Computed values

Within HSE, In5SnSb3Te (P1, No. 1) is found to have a calculated max. energy gap near EF of 0.210 eV and a calculated E_LUMO − E_HOMO of 0.210 eV.
A vanadium-on-germanium substitution in GeO2 (I4/m, No. 87) (x_V = 12.5%) was studied in r2SCAN50 (remark: doubtful), where its calculated max. energy gap near EF equals 7.210 eV. Experiment gives undoped GeO2 (rutile, P42/mnm) a band gap of 4.6 eV (single crystal, spectroscopic ellipsometry).
A neutral vacant tin site (VSn) in MgZn3Sn2O8 (C2/m, No. 12) (periodic cell with 28 atoms) was studied in r2SCAN+D3(BJ)-ATM, where its calculated max. energy gap near EF equals 1.345 eV and its calculated E_LUMO − E_HOMO equals 0.000 eV.
A neutral vacant oxygen site (VO) (site 5 of 8) in Sc2GeO5 (C2/c, No. 15) (periodic cell with 48 atoms) was studied in HSE, where its calculated max. energy gap near EF equals 4.454 eV and its calculated E_LUMO − E_HOMO equals 4.454 eV.
Within B3PW91, Zr2Pt2GaSb (Fdd2, No. 43) is found to have a calculated max. energy gap near EF of 1.848 eV and a calculated E_LUMO − E_HOMO of 1.848 eV.
Within SCAN, a silicon-on-bismuth substitution (Si_Bi) in tetragonal zircon BiVO4 (1 of 6 replaced) is found to have a calculated max. energy gap near EF of 1.674 eV and a calculated E_LUMO − E_HOMO of 0.928 eV.
A neutral Zr vacancy (next to 3 S and 3 Se) in Zr2Sn3S5Se5 (P3m1) (45-atom cell) was studied in r2SCAN+D3(BJ), where its calculated max. energy gap near EF equals 0.556 eV and its calculated E_LUMO − E_HOMO equals 0.556 eV.
A silicon-on-zinc substitution (SiZn) in ZnTe (P6422, No. 181) (x_Si = 8.33%) was studied in r²SCAN, where its calculated max. energy gap near EF equals 0.700 eV and its calculated E_LUMO − E_HOMO equals 0.700 eV. When undoped ZnTe (cubic, F-43m) is measured, the band gap is 2.28 eV (300 K, direct).